compound  space group  system  method  remark  result  observed
Ga4PSb3  P-4m2, #115  -  r²SCAN  -  theoretical smallest direct gap 0.411 eV  -
CoNiAl2  P4/mmm  +1% biaxial strain in the (001) plane  GGA-PBEsol  doubtful: a missing or small moment may come from starting with too little spin, or none  N(E) within ~0.2 eV of EF 0.642 states/eV per atom; avg. Fermi velocity vF 3.536 10⁵ m/s; elastic strain energy 1.483 meV per atom; mean in-plane normal stress in the tension-positive convention 1.732 GPa  -
SrCaTi2O6  P4mm, #99  +3.6% biaxial strain in the (001) plane  r²SCAN  -  V/N 12 Å3/atom  -
Heusler LiAg2In  -  -  GGA-PBE  -  C44 37.41 GPa; Poisson's ratio (Voigt–Reuss–Hill average) 0.367  -
MgPd3  Cmmm, #65  -2.4% uniaxial strain along [001]  GGA-PBE  -  V/N 16 Å3/atom  -
CdZnSe2  P3m1, #156  -  PET-OMAD-S (machine-learned potential)  -  bulk modulus B 55 GPa  -
Mg2CuGeO4  Cm, #8  -  DFT-LDA  -  ΔEf -1.8 eV atom⁻¹  -
2H-SnS2  -  -  PBE+D3(BJ)  without LO-TO splitting  ω_max(Γ) 335 cm-1  highest zone-centre phonon = 339 cm⁻¹ (single crystal, room-temperature far-infrared reflectivity)
WRu4Ir  Amm2, #38  -1.2% uniaxial strain along [100]  revTPSS  -  V/N 14 Å3/atom  -
Na2NiO2  Immm, #71  -  optB88-vdW  -  theoretical Eg 0.6 eV  -
Mg2ZrGeO6  R3, #146  -  rigid-ion Morse (force field)  -  V/N 11 Å3/atom  -
pyrargyrite (Ag3SbS3)  -  -  HSE06@PBE  -  theoretical Eg 1.2 eV  band gap = 1.77 eV (single crystal, thermal gap from intrinsic conductivity, conductivity vs temperature)
Sc3InAlN5  Imm2, #44  -0.75% biaxial strain in the (001) plane  GGA-PBE  -  lattice constant a 3.143 Å; lattice parameter b 4.488 Å; c 15.82 Å; crystallographic density Dx 5.159 g/cm^3; mean distance to the closest neighbouring atom 2.175 Å; d_min(In–first shell) 2.250 Å  -
NaLiCu2Se2  Immm  +2% biaxial strain in the (001) plane  PET-OMat-S+D3(BJ) (machine-learned potential)  -  V/N 24 Å3/atom  -
Fe5O2F8  P21  -  PBE+U  -  lattice constant a 7.999 Å; lattice parameter b 4.773 Å; c 10.06 Å; conventional-cell β 107.7 °  -
NbAs2  C2/m  started as C2/m  PET-MAD-S 1.6 (machine-learned potential)  -  V/N 18 Å3/atom  volume = 18.01 Å³/atom (295 K, diffraction)
BaSr2Nb3O9  P4/mmm, #123  +2.4% biaxial strain in the (110) plane  GGA-PBE  -  N(E) within ~0.4 eV of EF 0.256 states/eV per atom; mean in-plane normal stress in the tension-positive convention 6.562 GPa  -
Pb3SnS2Te2  P4/mmm  -  PET-OMat-S (machine-learned potential)  -  V/N 31 Å3/atom  -
K3NaMnCl6  R-3c, #167  no spin  DFT-LDA  -  theoretical Eg 0.0 eV  -
NaYAsBr  P4/mmm, #123  -3% biaxial strain in the (001) plane, other dimensions held  GGA-PBEsol  without LO-TO splitting  ω_max(Γ) 226 cm-1  -
HfTi6C7  R-3m  -4.5% biaxial strain in the (0001) plane, other dimensions held  GFN1-xTB (tight binding)  -  elastic strain energy 86.74 meV per atom; mean in-plane normal stress in the tension-positive convention -34.52 GPa  -
Al2NP  P-6m2, #187  -  PBE+D3(BJ)  doubtful  directional harmonic mean hole mass ⟨1/mh*⟩⁻¹ 1.210 m_0  -
Fe2CoPd  P4/mmm, #123  -  EAM (force field)  -  Hill-averaged shear modulus GH 38.36 GPa; polycrystalline Young's modulus (Hill) 106.4 GPa; C11 223.8 GPa; C12 127.2 GPa; C13 158.8 GPa; C33 152.0 GPa  -
KLaTi2O6  Amm2, #38  at 4 GPa  GGA-PBE  -  theoretical smallest direct gap 2.103 eV  -
L10 NiFe  P4/mmm, #123  -  SevenNet-l3i5 (machine-learned potential)  -  V/N 11 Å3/atom  volume = 11.49 Å³/atom (diffraction)
trigonal Te  P3_121, #152  -  AM05  -  V/N 32 Å3/atom  volume = 34.00 Å³/atom (diffraction)
TiN  Fm-3m, #225  on the lattice of InN  GGA-PBEsol  -  bulk modulus B 57 GPa  unstrained TiN (cubic, Fm-3m): bulk modulus = 325 GPa
LiMgSn  P63/mmc  -  GGA-PBE  -  lowest zone-center optical phonon frequency (negative if imaginary) -41.12 cm-1  -
RuIr3Si8  C2/m  on the lattice of RuCo3Si8  GGA-PBEsol  -  mean distance to the closest neighbouring atom 2.320 Å; average nearest-neighbor distance at the 8-coordinate Ir site 2.343 Å  -
WMo3O12  Pm, #6  -1% biaxial strain in the (001) plane  rev-vdW-DF2  -  V/N 13 Å3/atom  -
In2Ga3AlAs6  P1, #1  -  r²SCAN  -  maximum first-shell bond length around gallium 2.482 Å  -
ScInN2  P4/mmm, #123  +0.5% uniaxial strain along [110]  PET-MAD-S 1.6 (machine-learned potential)  -  V/N 12 Å3/atom  -